Calculated properties

PET-MAD-S 1.6 (machine-learned potential) gives silver zinc iodide (space group P-42m) a shear modulus (Hill average) of 6.33 GPa, a Young's modulus (Hill average) of 16.94 GPa, an elastic constant C11 of 23.16 GPa, an elastic constant C12 of 11.48 GPa, an elastic constant C13 of 16.23 GPa and an elastic constant C33 of 23.38 GPa.

HSE06 predicts that Li$_{3}$ClI$_{2}$ (space group Imm2) (ε$_{biax}$ = +1.5% in the (001) plane, all other strains zero) has a calculated band gap of 5.15 eV.

BLYP predicts that LiIrTe$_{2}$ (space group P-3m1) has a volume of 23.9 Å³/atom.

vdW-DF-cx predicts that Ca$_{2}$MgS$_{3}$ (space group Cc) has a volume of 28.1 Å³/atom.

r2SCAN+rVV10 predicts that Mo$_{3}$SSe$_{5}$ (space group P3m1) has an elastic constant C44 of 11.64 GPa and a Poisson's ratio (Hill average) of 0.230.

Experiment gives GaNbO4 (C2) a volume of 12.59 Å³/atom (diffraction). r²SCAN predicts that GaNbO4 (space group C2/m) has a volume of 12.4 Å³/atom.

Experimentally, BaMgSi (P4/nmm) has a volume of 27.88 Å³/atom (diffraction). MACE-MPA-0 (machine-learned potential) predicts that BaMgSi (space group P4/nmm) has a volume of 28.6 Å³/atom.

HISS+SOC predicts that beta-Sn (space group I41/amd) (+1.5% uniaxial strain along [110]) has a density of states within about 0.2 eV of the Fermi level of 0.408 states/eV per atom and a mean Fermi velocity of 14.37 10⁵ m/s.

Measurements on unstrained MgGeO3 (R-3) find a highest zone-centre phonon of 722 cm⁻¹ (powder, Raman and infrared spectroscopy). SevenNet-0+D3(BJ) (machine-learned potential) predicts that MgGeO3 (space group P21/m) (+3.6% biaxial strain in the (001) plane) (remark: without LO-TO splitting) has a highest zone-center phonon of 799 cm-1.

PBEsol gives LaCu$_{3}$Al$_{2}$ (space group P6/mmm) a resistivity times mean free path, ρλ (along c) of 9.653 10⁻¹⁶ Ω m², a Poisson's ratio (Hill average) of 0.312, a longitudinal speed of sound in a polycrystal of 4.949 km/s, a transverse speed of sound in a polycrystal of 2.589 km/s and an elastic Debye temperature of 339.0 K.

r²SCAN predicts that thortveitite-type scandium digermanate has a formation energy of -2.79 eV/atom.

When MoTe2 (P63/mmc) is measured, the smallest direct gap is 1.06 eV (spectroscopic ellipsometry). BEEF-vdW gives 2H-molybdenum(IV) telluride (space group P6$_{3}$/mmc) a calculated smallest direct gap of 0.987 eV.